Simulation summary

Re3B (Cmcm) (-0.75% biaxial strain in the (001) plane) was studied in DFT-LDA, where its volume equals 12.1 Å³ per atom. As measured, unstrained Re3B (Cmcm) has a volume of 12.21 Å³/atom (diffraction).
Within GGA-PBE, C4Ge3Si7 (Imm2) (+3% equibiaxial strain in (001)) is found to have a computed band gap of 0.00 eV.
Within DFT-LDA, Bi2CoIrO6 (P4mm) is found to have a magnetic moment of 0.23 μB per atom.
Au2Sr (P6/mmm) (-1.5% equibiaxial strain in (0001)) was studied in r²SCAN, where its computed band gap equals 0.00 eV.
Within GGA-PBEsol, FeH6MgZn (F-43m) (remark: doubtful) is found to have a hole mass (harmonic mean over directions) of 8.066 m_e.
Within SevenNet-l3i5 (machine-learned potential), Zr3Mo2VN6 (P3m1) is found to have an elastic constant C44 of 78.31 GPa.
β-zinc pyrovanadate (C2/m) (+1% equibiaxial strain in (010)) was studied in AM05+U (remark: doubtful), where its hole mass (harmonic mean over directions) equals 1.516 m_e.
scandium orthoaluminate (ScAlO3) (R3c) was studied in MACE-MPA-0 (machine-learned potential) (remark: without LO-TO splitting), where its highest zone-center phonon equals 694 cm⁻¹.
Within HSE, Cl6LaPr (P-6) (+0.8% equibiaxial strain in (0001)) is found to have a largest spin moment on one atom of 1.905 μB.
Within GGA-PBEsol, GaN4PSr2 (P4mm) is found to have a computed band gap of 0.00 eV.
Within GGA-PBE, Bi3Cu3Sn2 (Pmm2) (remark: doubtful: it includes the strain energy of another functional's geometry) is found to have a formation energy of 0.20 eV per atom.
AlGaO6Sc2 (P-6m2) (under 8 GPa) was studied in DFT-LDA, where its computed band gap equals 3.60 eV.
Within DFT-LDA, Sc2InAlN4 (P2/m) (-0.5% biaxial strain in the (001) plane) (remark: without LO-TO splitting) is found to have a highest zone-center phonon of 702 cm⁻¹.
iron orthotantalate (FeTaO4) (P2/c) was studied in r²SCAN, where its magnetic moment equals 0.83 μB per atom.
MgCo6P4 (P-6m2) was studied in GGA-PBE, where its magnetic moment equals 0.00 μB per atom.
Ba2O6TiZr (P4/mmm) was studied in rigid-ion Morse (force field), where its shear modulus (Hill average) equals 95.99 GPa, its Young's modulus (Hill average) equals 242.5 GPa, its elastic constant C11 equals 310.6 GPa, its elastic constant C12 equals 96.77 GPa, its elastic constant C13 equals 104.0 GPa and its elastic constant C33 equals 305.4 GPa.